Computed values

Calculations on a (010)-oriented AlN4Sc3 surface (space group #12) (6.2 Å thick film) with r2SCAN (remark: doubtful: the cells may differ in a second way, such as a distortion that only some of them made, so their differences needn't come from the stated change) yield an E_vac − E_CBM of 2.18 eV.
Calculations on In4GaSb5 (space group Imm2) with PET-OMAD-S (machine-learned potential) yield an isotropic shear modulus μ (Hill approximation) of 20.47 GPa, a Young's modulus (Voigt–Reuss–Hill average) of 52.70 GPa and a max. Γ phonon freq. (computed cell) of 197.3 cm⁻¹.
Calculations on 2H-AuAlO2 (space group P63/mmc) with PBE (remark: doubtful) yield a lattice constant c of 12.42 Å.
With LDA, we obtain for Fe2MnNi3 (space group #10) a mean density of states in a window of roughly ±0.2 eV centred on E_F of 0.959 states/eV per atom, a spin polarisation near the Fermi level of 2.05 % and a largest local magnetic moment (spin contribution) of 2.673 μB.
Calculations on the (11-20) surface of SnCdTe2 (space group R-3m) (4.4 Å film) with WC yield an ionization potential (IP) of 4.86 eV.
Calculations on C2Cu2MgZr (space group #123) with PBEsol yield a mean density of states in a window of roughly ±0.4 eV centred on E_F of 0.475 states/eV per atom.
With PBE0@PBE, we obtain for a two-dimensional (2D) nanosheet of Ga2SSe (space group #160) (1 layer thick) a calculated direct gap E_g,dir of 3.923 eV.
With B3LYP, we obtain for a neutral Sc-on-Al antisite (5-fold site) in ScAl3O6 (space group P-3m1) (40-atom cell) a calculated max. energy gap near E_F of 6.342 eV and a calculated energy gap between occupied and unoccupied states of 6.342 eV.
With HSE06+D3(BJ), we obtain for a two-dimensional (2D) nanosheet of GaInS2 (space group #186) (N = 3 layers) a calculated band-gap energy of 2.04 eV.
Calculations on N substituting for C (4-fold site) in WSiC2 (space group R3m) (1 in 14) with r2SCAN yield a mean density of states in a window of roughly ±0.4 eV centred on E_F of 0.351 states/eV per atom.
Calculations on the (100) surface of HfTiO4 (space group Pmn21) (7.8 Å film) with PBEsol yield an E_vac − E_CBM of 3.43 eV.
With HSE06@PBE, we obtain for the (001) surface of stishovite (SiO2) (space group P42/mnm) (4.0 Å film) a calculated band-gap energy of 3.95 eV. As measured, bulk SiO2 (P42/mnm) has an optical gap of 8.75 eV (single crystal, 290 K, optical absorption threshold).